DFT results

rev-vdW-DF2 run on TiMoTe4 (space group C2/m) finished: N(E) within ~0.4 eV of E_F = 0.723 states/eV per atom
optB88-vdW run on 3R-WS2, sheet, 1 monolayer finished: valence band maximum below the vacuum level = 5.93 eV [observed: WS2 (R3m): ionisation energy 5.74 eV (film, 1 layer)]
DFT (PBEsol) run on Cd2Mn3Te5 (space group Cm), substitutional In on the Mn site (site 3 of 3), 1/9 substitution (remark: not the ground state) finished: net magnetic moment of the simulation cell (spin only) = 39 μ_B, maximum site-projected spin moment = 4.291 μ_B
DFT (PBE) run on GaAlSb2 (space group Pmc21) finished: calculated bandgap = 0.55 eV
DFT-LDA run on B1 VC, substitutional P on the C site, 1/16 substitution finished: substitution energy E_sub = 1.26 eV
DFT (PBE) run on zinc-blende BP, substitutional Be on the B site, 1/27 substitution finished: length of lattice vector a = 4.562 Å, average distance from the impurity site to the 4 nearest atoms = 2.044 Å, ΔV/V (per-atom volumes) = 0.883 %
SevenNet-0 (machine-learned potential) run on Li4NH (space group I41/a), (001) surface, 4.9 Å slab finished: surface formation energy = 0.64 J/m^2
DFT (PBE) run on ZrCuSiAs (space group P4/nmm) finished: length of lattice vector a = 3.675 Å, cell parameter along the c axis = 9.688 Å, density ρ = 6.544 g/cm³, average nearest-neighbour interatomic distance = 2.607 Å, shortest interatomic contact = 2.529 Å [observed: a = 3.674, c = 9.571 Å (ZrCuSiAs type)]
DFT (PBEsol) run on MgZnAl4O8 (space group F-43m) finished: length of lattice vector a = 8.102 Å
AM05 run on C1b NiMnSb, substitutional Cu on the Ni site, 12.5% Cu substitution (remark: doubtful: the average over energy may be far from the value at the Fermi level itself, and can even change the other way) finished: spin polarization near E_F = 50.29 %
DFT (r2SCAN) run on Pt4InSb (space group C2/m), (010) surface, 4.0 Å slab (remark: doubtful: it includes the strain energy of another functional's geometry) finished: surface formation energy = 1.46 J/m^2
DFT (PBEsol) run on Mn3Ir (space group P63/mmc), (10-10) surface, 8.9 Å slab (remark: doubtful) finished: N(E) within ~0.2 eV of E_F = 0.927 states/eV per atom